Simulation summary

- Be2 Ge1 Lu2 O7 (space group P-421m, tetragonal): r2SCAN meta-GGA bulk modulus 171 GPa
- Sc3 Sn7 (space group Cmmm, orthorhombic): r2SCAN meta-GGA bulk modulus 68 GPa
- Ti5NbC3 (space group C2/m), no spin: r2SCAN meta-GGA bulk modulus 156 GPa
- Ga5 Ta6 (space group P63/mmc, hexagonal): r2SCAN meta-GGA bulk modulus 176 GPa
- B4 Mo2 Ta1 V1 (space group Amm2, orthorhombic): r2SCAN meta-GGA bulk modulus 308 GPa
- Ca1 Ga1 Pt1 (space group Pnma, orthorhombic): r2SCAN meta-GGA bulk modulus 92 GPa
- Ge32 Si31 Ta1 (space group P-43m, cubic): r2SCAN meta-GGA bulk modulus 83 GPa
- Ba1 Bi1 Hf7 O16 (space group P1, triclinic): r2SCAN meta-GGA bulk modulus 181 GPa
- Hg16Cd15AuO16Se16 (space group P1): r2SCAN meta-GGA bulk modulus 57 GPa
- NiAsO3 (space group P1): r2SCAN+U+rVV10 bulk modulus 105 GPa
- Co7 W1 (space group P-6m2, hexagonal): r2SCAN meta-GGA bulk modulus 231 GPa
- La2 O7 Zr2 (space group Fd-3m, cubic): r2SCAN+rVV10 bulk modulus 173 GPa [experiment: bulk modulus = 171 GPa (pyrochlore, 298 K, value for fully dense material, ultrasonic pulse-echo)]
- Zr6Co23 (space group Fm-3m): r2SCAN+rVV10 bulk modulus 179 GPa
- Co2 Sc1 Zr3 (space group Fd-3m, cubic): r2SCAN meta-GGA bulk modulus 102 GPa
- Sc3Bi2Te (space group C2/m): r2SCAN meta-GGA bulk modulus 64 GPa
- Al2 Fe3 Ge1 (space group P63/mmc, hexagonal): r2SCAN meta-GGA bulk modulus 143 GPa
- Bi1 O48 Sr7 W16 (space group P1, triclinic): r2SCAN+U bulk modulus 97 GPa
- Al1 Lu4 N3 (space group P63/mmc, hexagonal): r2SCAN+rVV10 bulk modulus 137 GPa
- Cu1 Pd7 (space group Fm-3m, cubic): r2SCAN meta-GGA bulk modulus 180 GPa
- Al1 Ni15 Zn4 (space group P4/mmm, tetragonal): r2SCAN meta-GGA bulk modulus 195 GPa
- cubic La2O3 (space group Ia-3): r2SCAN+rVV10 bulk modulus 122 GPa [experiment: La2O3 (P-3m1): bulk modulus = 102 GPa (powder, high-pressure X-ray diffraction)]
- Cu1 Ge3 La2 Ni4 (space group P-4m2, tetragonal): r2SCAN meta-GGA bulk modulus 121 GPa
- YNi5Al7 (space group Imm2): r2SCAN meta-GGA bulk modulus 141 GPa
- Be3 Ga2 Nb3 (space group Cmcm, orthorhombic): r2SCAN meta-GGA bulk modulus 164 GPa